{"formula": "monoclinic Cl4KOTa", "sg": "C2", "xc": "HSE06+D3", "calculated smallest valence-to-conduction band separation at the same k-point [eV]": 4.31, "calculated E_g (with SOC) [eV]": 4.20, "density ρ [g/cm3]": 3.89, "decomposition energy (negative if stable) [meV/atom]": 1}
{"formula": "RuAsTe", "sg": "P21/c", "xc": "r2SCANh", "calculated smallest valence-to-conduction band separation at the same k-point [eV]": 1.90, "calculated E_g (with SOC) [eV]": 1.61, "density ρ [g/cm3]": 8.54, "experiment": "density 8.58 g/cm³ (arsenopyrite type, 298 K, X-ray density)"}
{"formula": "monoclinic GaO3Ta", "sg": "C2/m", "xc": "DFT-HSE06", "calculated smallest valence-to-conduction band separation at the same k-point [eV]": 3.20, "calculated E_g (with SOC) [eV]": 2.99}
{"formula": "tetragonal Ag3Cd2In3Se8", "sg": "P-4", "xc": "r2SCAN+rVV10", "calculated smallest valence-to-conduction band separation at the same k-point [eV]": 0.45}
{"formula": "BaAgTeF", "sg": "P4/nmm", "xc": "DFT-HSE06", "calculated smallest valence-to-conduction band separation at the same k-point [eV]": 2.51}
{"formula": "SrBiO3", "sg": "R3", "xc": "DFT-HSE06", "calculated smallest valence-to-conduction band separation at the same k-point [eV]": 2.96}
{"formula": "Ge6SiO8", "sg": "F-43m", "xc": "DFT-HSE06", "calculated smallest valence-to-conduction band separation at the same k-point [eV]": 3.54, "calculated E_g (with SOC) [eV]": 3.31}
{"formula": "Ba8Ti3Nb4O24", "sg": "P-3m1", "xc": "DFT-HSE06", "calculated smallest valence-to-conduction band separation at the same k-point [eV]": 3.46}
{"formula": "rhombohedral F6TeZn", "sg": "R-3", "xc": "DFT-HSE06", "calculated smallest valence-to-conduction band separation at the same k-point [eV]": 5.43, "calculated E_g (with SOC) [eV]": 4.84}
{"formula": "Ca3Al2P4", "sg": "C2/c", "xc": "DFT-HSE06", "calculated smallest valence-to-conduction band separation at the same k-point [eV]": 1.90}
{"formula": "trigonal Ca9Ge3O2", "sg": "P-3m1", "xc": "DFT-HSE06", "calculated smallest valence-to-conduction band separation at the same k-point [eV]": 0.69, "calculated E_g (with SOC) [eV]": 0.65}
{"formula": "BaLaGaO4", "sg": "P212121", "xc": "DFT-HSE06", "calculated smallest valence-to-conduction band separation at the same k-point [eV]": 5.66, "calculated E_g (with SOC) [eV]": 5.63}
{"formula": "monoclinic CdCu2Se2SnTe2", "sg": "C2", "xc": "DFT-HSE06", "calculated smallest valence-to-conduction band separation at the same k-point [eV]": 0.70, "calculated E_g (with SOC) [eV]": 0.55}
{"formula": "rhombohedral CrGaO3", "sg": "R-3", "xc": "DFT-HSE06", "calculated smallest valence-to-conduction band separation at the same k-point [eV]": 5.12, "calculated E_g (with SOC) [eV]": 5.08}
{"formula": "4H-SrMnO3", "sg": "P63/mmc", "xc": "r2SCAN+U+rVV10", "calculated smallest valence-to-conduction band separation at the same k-point [eV]": 2.35, "experiment": "SrMnO3 (4H hexagonal perovskite, P63/mmc): band gap 2.5 eV (film, UV-Vis transmission)"}
{"formula": "tetragonal tribarium silicate", "sg": "I4/mcm", "xc": "DFT-HSE06", "calculated smallest valence-to-conduction band separation at the same k-point [eV]": 5.07, "calculated E_g (with SOC) [eV]": 5.01, "density ρ [g/cm3]": 5.76, "decomposition energy (negative if stable) [meV/atom]": -1}